When monoclinic Ni2VPO7 [Cm] (spins up-up-down) is calculated with N12, the largest spin moment on one atom is 1.501 μB and the energy relative to the parallel start is -2.147 meV per Ni atom.
We ran HSEsol on monoclinic MnSbS2Br [C2/m] and found that its largest spin moment on one atom is 4.537 μB.
We ran PBEsol on orthorhombic MgV2O5 [Cmcm] (at 9 GPa) (remark: doubtful: the result may have an error that comes from the set-up or the analysis) and found that its largest spin moment on one atom is 0.663 μB.
We ran HSE06 on MnCd7SeTe7 [Pmm2] and found that its largest spin moment on one atom is 4.532 μB.
When rhombohedral O (oxygen) [R-3m] (at 1.5 GPa) is calculated with SCAN+rVV10, the largest spin moment on one atom is 0.833 μB and the median energy of the optical transitions is 15.02 eV.
When rhombohedral Ca2RuAgO6 [R3] is calculated with r2SCAN, the largest spin moment on one atom is 1.370 μB.
When SrMnBi2 [I-4m2] is calculated with rVV10, the largest spin moment on one atom is 3.640 μB. Measurements on SrMnBi2 (I4/mmm) find an ordered moment of 3.75 μB (single crystal, for Mn, 10 K, single-crystal neutron diffraction).
When triclinic Mg2MnTeO6 [P1] (spins parallel) is calculated with PBEsol, the largest spin moment on one atom is 4.369 μB.
We ran N12 on SmHO2 [P21/m] and found that its largest spin moment on one atom is 5.047 μB.
When BiV2F9 [P321] is calculated with r2SCAN, the largest spin moment on one atom is 1.867 μB.
When monoclinic CsTiSe2 [C2/c] is calculated with MGGAC, the largest spin moment on one atom is 0.908 μB.
When tetragonal FePb4S2Te3 [I4mm] is calculated with HSE06, the largest spin moment on one atom is 3.568 μB.
We ran r2SCAN on Mn4SSe2Te [Pmm2] (at 2 GPa) and found that its largest spin moment on one atom is 4.484 μB.
When NdOI [P4/nmm] is calculated with rVV10, the largest spin moment on one atom is 2.876 μB, the density of states within about 0.2 eV of the Fermi level is 1.483 states/eV per atom and the spin polarisation near the Fermi level is 100 %.
When triclinic C6H6Cl6FeO9Ru2 [P-1] (at 0.5 GPa) is calculated with optB88-vdW, the largest spin moment on one atom is 3.523 μB.
When wolframite-type NiMoO4 [P2/c] (+0.8% uniaxial strain along [010]) is calculated with HSE06, the largest spin moment on one atom is 1.733 μB, the energy relative to the unstrained cell is 0.302 meV/atom and the uniaxial stress, positive in tension is 1.315 GPa. In the lab, unstrained NiMoO4 (C2/m) shows an ordered moment of 1.45 μB (for Ni, 1.5 K, neutron powder diffraction).
When tetragonal PuO2 (plutonium dioxide) [I4_1/amd] is calculated with HSE06, the largest spin moment on one atom is 4.105 μB.
When Cs4RuO4 [C2/m] is calculated with rSCAN, the largest spin moment on one atom is 1.377 μB.
When Ba3IrO6 [C2/m] (-2.4% biaxial strain in the (010) plane) is calculated with HSE06 (remark: doubtful: two programs disagree under PBEsol), the largest spin moment on one atom is 1.714 μB and the energy relative to the unstrained cell is 10.58 meV/atom.
We ran r2SCAN+SOC on hexagonal LaCmBr3Cl3 [P-6] (+1.5% uniaxial strain along [11-20]) and found that its largest spin moment on one atom is 6.561 μB and its largest orbital moment on one atom, in size is 0.188 μB.
When tetragonal NbMnPt4Al2 [P4/mmm] (on the lattice of CrMnPt4Al2) is calculated with PBEsol, the largest spin moment on one atom is 3.481 μB.
We ran HSE06 on orthorhombic V2SSe3 [Pmn2_1] (+3% biaxial strain in the (001) plane, other dimensions held) and found that its largest spin moment on one atom is 1.488 μB.
When cubic Cs2InCrCl6 [Fm-3m] is calculated with HSE06 (remark: not the ground state), the largest spin moment on one atom is 2.921 μB and the hole mass (harmonic mean over directions) is 0.342 m_e.
We ran r2SCANh on Ni2SiO4 [Fd-3m] (-1.5% uniaxial strain along [111]) and found that its largest spin moment on one atom is 1.704 μB. As measured, unstrained Ni2SiO4 (Pnma) has an ordered moment of 2.03 μB (for Ni, 2 K, neutron powder diffraction).